Formula  Space group  Case  experiment  Functional  Remark  Computed energy gap [eV]
NaPdTl2F6  I4/mmm, no. 139  -  -  BEEF-vdW  -  0.00
CaMgO2  -  (010)-oriented slab, thickness ≈ 9 Å  -  HSEsol  -  4.31
EuAl2Ge2  P-3m1, no. 164  (11-20) facet, thickness t = 8.4 Å  -  HSE06  doubtful  0.27
NiCu4Al2  Cm, no. 8  (010) facet, thickness t = 8.9 Å  -  HSEsol  -  0.00
KAlS2  C2/c, no. 15  (001) facet, thickness t = 7.6 Å  -  GGA-PBEsol  -  2.90
CaZn2Si2  I4/mmm, no. 139  (100) facet, thickness t = 6.3 Å  -  HSE06  -  0.00
Ag2S  P212121, no. 19  (001) facet, thickness t = 10.6 Å  bulk Ag2S (P21/c): band gap = 1.0 eV (diffuse reflectance spectroscopy)  SOGGA  -  0.23
TiMnCoGe  F-43m, no. 216  -  -  GGA-PBEsol  doubtful: the gap is so narrow that the bands may be crossed or inverted  0.08
La2BiS  R-3m, no. 166  (10-10) facet, thickness t = 7.6 Å  -  HSE06  -  0.00
ZnSnS3  R-3, no. 148  -  -  TASK  -  2.48
Mn3Fe4  C2/m  (110) surface, 11.4 Å film  -  GGA-PBEsol  doubtful  0.00
Pb5CdSe6  C2/m, no. 12  (010) facet, thickness t = 19.1 Å  -  HSE06  -  1.12
SrGaBi  Pnma, no. 62  (010) facet, thickness t = 9.7 Å  -  HISS+SOC  -  0.20
ZrRuSi  P21/m, no. 11  -  ZrRuSi (Fe2P type, P-62m): band gap = 0 eV (a metal, no gap)  r²SCAN+rVV10  -  0.00
V3WRu2  Cmmm  -  -  HSEsol  -  0.00
CaIrGaAl  R3m  (11-20) surface, 8.5 Å film  -  HSE06  -  0.00